{"compound": "ScCrAs2", "space_group": "R-3m", "method": "DFT-PBEsol", "net spin moment [μ_B/atom]": 0.68}
{"compound": "Sc3Hf5N8", "space_group": "R-3m", "method": "r2SCAN+SOC", "D(E) averaged from about 0.4 eV below to about 0.4 eV above EF [states/eV per atom]": 0.250}
{"compound": "SrCa2Zn2(100) surface", "space_group": "Cmmm", "system": "6.6 Å thick layer", "method": "DFT-HSE06", "calculated band gap Eg [eV]": 0.00}
{"compound": "rhombohedral graphite (carbon)", "method": "DFT-HSE06", "remark": "doubtful: the k-points may have missed a band edge, or a crossing of bands", "calculated highest occupied to lowest unoccupied eigenvalue gap [eV]": 0.066}
{"compound": "Hf4C2AsS", "space_group": "P-6m2", "system": "(11-20) surface, 5.0 Å film", "method": "DFT-HSE06", "work function Φ [eV]": 3.55}
{"compound": "Ge10SnSi3C2", "space_group": "Cm", "method": "DFT-PBEsol", "volume per atom [A^3/atom]": 19.7}
{"compound": "Sb2SeTe2", "space_group": "P-1", "system": "two-dimensional (2D) nanosheet, 1L", "expt.": "bulk Sb2SeTe2 (R-3m): band gap 0.34 eV (296 K, optical transmission)", "method": "LAK", "calculated band gap Eg [eV]": 0.92}
{"compound": "SrRuOsO6", "space_group": "P312", "method": "r2SCANh", "remark": "doubtful: a missing or small moment may come from starting with too little spin, or none", "calculated largest energy gap near the Fermi level [eV]": 0.487, "calculated highest occupied to lowest unoccupied eigenvalue gap [eV]": 0.487, "maximum spin magnetic moment on a single atom [μB]": 0.006}